* Pb2AlNbO6 [P4/mmm], -1% biaxial strain in the (001) plane: HSE06@PBE theoretical smallest direct gap 2.536 eV
* orthorhombic tridymite (silicon(IV) oxide) [C222₁], -1.5% axial strain in the [010] direction: LDA theoretical smallest direct gap 5.663 eV; vs measured: unstrained SiO2 (P42/mnm): optical gap 8.75 eV (single crystal, 290 K, optical absorption threshold)